First-principles data

Experimentally, CaZn2As2 (P-3m1) has a volume of 21.03 Å³/atom (diffraction). We ran DFT (LDA) on CaZn2As2 (space group P-3m1, trigonal) and found that its atomic volume is 19.5 Å^3/atom. As measured, HgTe (F-43m) has a volume of 33.85 Å³/atom (diffraction). We ran PET-OMat-S+D3(BJ) (machine-learned potential) on HgTe (space group F-43m) and found that its atomic volume is 35.2 Å^3/atom. We ran DFT-r2SCAN on Pb8Se7Te (space group C2/m, monoclinic) (+1% (100) biaxial strain) and found that its atomic volume is 30.4 Å^3/atom. Measurements on Zn2As2O7 (C2/c) find a volume of 12.13 Å³/atom (240 K, diffraction). When zinc pyroarsenate (Zn2As2O7) (space group C2/m, monoclinic) is calculated with MACE-MPA-0 (machine-learned potential), the atomic volume is 12.5 Å^3/atom. We ran DFT-PBEsol on RuNiGeSi (space group Pmn21) (-2% uniaxial strain along [100]) and found that its atomic volume is 13.1 Å^3/atom. We ran DFT-r2SCAN on SnSi7 (space group R3m, rhombohedral) and found that its atomic volume is 21.7 Å^3/atom. When TaNb2WRu2 (space group P4mm, tetragonal) (+1.5% (110) biaxial strain) is calculated with SevenNet-l3i5 (machine-learned potential), the atomic volume is 16.7 Å^3/atom. We ran DFT-PBEsol on CuSi4 (space group Ccce) and found that its atomic volume is 14.3 Å^3/atom.